Simulation summary

SrFeCO2 (space group P4/mmm) was studied in LAK, where its density of states within about 0.2 eV of the Fermi level equals 0.177 states/eV per atom, its spin polarisation near the Fermi level equals 23.66 % and its largest spin moment on one atom equals 3.124 μB. IrCoNi2Si4 (space group Pm) ((001) plane strained biaxially by -1.5%) was studied in DFT-PBE, where its density of states within about 0.2 eV of the Fermi level equals 0.362 states/eV per atom, its energy relative to the unstrained cell equals 5.682 meV/atom and its mean in-plane stress, positive in tension equals -4.892 GPa. Y2PCl3 (space group P4/mmm) ((100) plane strained biaxially by +0.75%) was studied in DFT-PBE (remark: doubtful), where its density of states within about 0.2 eV of the Fermi level equals 0.251 states/eV per atom. Mg2FeClBr5 (space group P3m1) was studied in DFT (r2SCAN), where its density of states within about 0.2 eV of the Fermi level equals 0.318 states/eV per atom, its spin polarisation near the Fermi level equals -100 % and its largest spin moment on one atom equals 3.600 μB. Within DFT-PBE, alpha-W is found to have a density of states within about 0.2 eV of the Fermi level of 0.448 states/eV per atom and a mean Fermi velocity of 8.085 10⁵ m/s. Within DFT-PBEsol, FeCoGe2 (space group P21) (remark: doubtful) is found to have a density of states within about 0.2 eV of the Fermi level of 0.449 states/eV per atom and a spin polarisation near the Fermi level of -54.04 %. Pd2SeTe (space group P-6m2) ((11-20) plane strained biaxially by +1%) was studied in DFT-PBE, where its density of states within about 0.2 eV of the Fermi level equals 0.545 states/eV per atom, its energy relative to the unstrained cell equals 0.850 meV/atom and its mean in-plane stress, positive in tension equals 0.708 GPa. Within DFT-PBEsol, ZrTaNb2N4 (space group Pmm2) ((001) plane strained biaxially by +2.4%) is found to have a density of states within about 0.2 eV of the Fermi level of 0.369 states/eV per atom, an energy relative to the unstrained cell of 23.61 meV/atom and a mean in-plane stress, positive in tension of 14.38 GPa. TiNi2Al (space group Fm-3m) was studied in DFT-PBE, where its density of states within about 0.2 eV of the Fermi level equals 0.877 states/eV per atom, its mean Fermi velocity equals 2.863 10⁵ m/s, its shear modulus (Hill average) equals 65.11 GPa, its Young's modulus (Hill average) equals 172.6 GPa, its elastic constant C11 equals 213.0 GPa and its elastic constant C12 equals 140.8 GPa. Measurements on TiNi2Al (phase not stated) find a Young's modulus of 262.3 GPa (reaction phase in brazed joint, nanoindentation). AuBiNF (space group P3m1) was studied in PBE+D3(BJ), where its density of states within about 0.2 eV of the Fermi level equals 0.430 states/eV per atom and its mean Fermi velocity equals 5.767 10⁵ m/s. MnBi (space group P63/mmc) (under 3 GPa) was studied in DFT (LDA), where its density of states within about 0.2 eV of the Fermi level equals 1.278 states/eV per atom, its mean Fermi velocity equals 2.549 10⁵ m/s, its spin polarisation near the Fermi level equals -52.82 % and its largest spin moment on one atom equals 2.731 μB. Experimentally, MnBi (P63/mmc) at ambient pressure has an ordered moment of 3.5 μB (single crystal, for Mn, 300 K, single-crystal neutron diffraction). Cr2In (space group I4/mmm) was studied in DFT-PBEsol, where its density of states within about 0.2 eV of the Fermi level equals 0.912 states/eV per atom, its mean Fermi velocity equals 2.848 10⁵ m/s, its shear modulus (Hill average) equals 89.33 GPa, its Young's modulus (Hill average) equals 229.4 GPa, its elastic constant C11 equals 313.3 GPa and its elastic constant C12 equals 114.8 GPa.